{"compound": "Ta2AlC", "space_group": "R3m", "system": "neutral missing C atom, 28-atom cell", "method": "r2SCAN+SOC", "N(E) within ~0.4 eV of E_F [states/eV per atom]": 0.302}
{"compound": "Ti5V3C4", "space_group": "Cm", "system": "neutral missing Ti atom (site 4 of 5), 36-atom cell, from the pure elements", "method": "DFT-PBEsol", "formation energy [eV]": 4.72}
{"compound": "PtNiCuAl3", "space_group": "P3m1", "system": "Cu-site Cd, 1 in 6", "method": "DFT-HSE06", "substitution energy [eV]": 1.75}
{"compound": "beta-germanium(IV) nitride", "space_group": "P63/m", "system": "Ge-site Ni, 16.7% Ni", "method": "B3PW91", "calculated gap between the highest occupied and lowest unoccupied levels [eV]": 0.000, "total spin magnetic moment of the cell [μB]": 2, "highest spin moment of any atom [μB]": 0.975}
{"compound": "Pt2Al3", "space_group": "P-3m1", "system": "Al-site vanadium (11-fold site), 1 in 27", "method": "DFT-r2SCAN", "remark": "doubtful", "total spin magnetic moment of the cell [μB]": 2.08, "highest spin moment of any atom [μB]": 1.899}
{"compound": "Fe2AlB2 MAB phase", "method": "PBEsol+DMFT", "largest persistent d-electron local moment in the paramagnet [μB]": 0.671, "maximum equal-time d-shell moment [μB]": 1.765}
{"compound": "ordered HgS0.25Se0.75", "space_group": "P3m1", "system": "S-site Sb, 1 in 4", "method": "PET-MAD-S 1.6 (machine-learned potential)", "substitution energy [eV]": 1.10}
{"compound": "Fe2BiSbO8", "space_group": "Immm", "method": "DFT-PBEsol", "remark": "not the ground state; doubtful", "S-wave velocity of the polycrystalline material [km/s]": 3.166, "elastic-constant Debye temperature T_D [K]": 470.8}
{"compound": "epsilon-titanium(II) oxide", "system": "Ti-site Rh (3-fold site), 1 in 18", "method": "DFT-HSE06", "substitution energy [eV]": 3.97}
{"compound": "CsMnInCl6", "space_group": "P312", "system": "(11-20) surface, 9.8 Å film", "method": "optB88-vdW", "highest spin moment of any atom [μB]": 4.606}
{"compound": "Rb3OI", "space_group": "P63/mmc", "system": "neutral O vacancy, 30-atom cell, from the pure elements", "method": "DFT-r2SCAN", "formation energy [eV]": 4.38}
{"compound": "beta-CuCNS", "space_group": "P63mc", "system": "Cu-site Zr, 1 in 8", "measured": "undoped CuCNS (P63mc): band gap = 3.6 eV", "method": "DFT-HSE06", "calculated largest eigenvalue gap in the neighborhood of the Fermi level [eV]": 1.369, "calculated gap between the highest occupied and lowest unoccupied levels [eV]": 1.054, "total spin magnetic moment of the cell [μB]": 3, "highest spin moment of any atom [μB]": 1.290}
{"compound": "SrIr2SnSb", "space_group": "P4/nmm", "system": "As substituting for Sn, 25% As", "method": "rSCAN", "N(E) within ~0.4 eV of E_F [states/eV per atom]": 0.532}
{"compound": "MnBiO4", "space_group": "Cmmm", "system": "(010) facet, 10.1 Å film", "method": "DFT-PBEsol", "surface energy γ [J m-2]": 0.55}
{"compound": "LaAuSi", "space_group": "P63mc", "system": "neutral missing La atom, 24-atom cell", "method": "HISS", "N(E) within ~0.4 eV of E_F [states/eV per atom]": 0.407}
{"compound": "lithium niobate-type magnesium metatitanate", "system": "(11-20) facet, 5.1 Å film", "method": "LDA+U", "surface energy γ [J m-2]": 1.70}
{"compound": "RuIr3Pt2Ni2Si8", "space_group": "Cm", "method": "DFT-r2SCAN", "E_f [eV atom⁻¹]": -0.53}
{"compound": "Zn3In2Ge3N8", "space_group": "Cmm2", "system": "neutral missing Zn atom (2-fold site), 32-atom cell", "method": "EV93", "remark": "doubtful: the cell, or its vacuum, may be too small for this result", "N(E) within ~0.4 eV of E_F [states/eV per atom]": 0.069}
{"compound": "BaNi2Si", "system": "(100) thin film, about 10 Å thick, with La for the outermost Ba", "method": "DFT-r2SCAN", "work function Φ [eV]": 3.37}
{"compound": "BaVSnF6", "space_group": "P1", "system": "neutral missing F atom (site 6 of 6), 27-atom cell, from the pure elements", "method": "DFT-r2SCAN", "remark": "doubtful: it includes the strain energy of another functional's geometry", "formation energy [eV]": 5.36}
{"compound": "HfMoCr4", "space_group": "F-43m", "method": "DFT-r2SCAN", "unit cell dimension a [angstrom]": 6.909}
{"compound": "TiWN2", "space_group": "P3m1", "method": "HSEsol", "calculated energy band gap [eV]": 0.00}
{"compound": "Zr4O", "space_group": "R-3", "system": "neutral O self-interstitial, 30-atom cell, Zr-rich", "method": "DFT-PBEsol", "formation energy [eV]": 0.33}
{"compound": "silver aluminum oxide (AgAlO2)", "space_group": "P63/mmc", "system": "Ag-site Au, 1 in 8", "method": "DFT-HSE06", "remark": "doubtful: it includes the strain energy of another functional's geometry", "substitution energy [eV]": 0.18}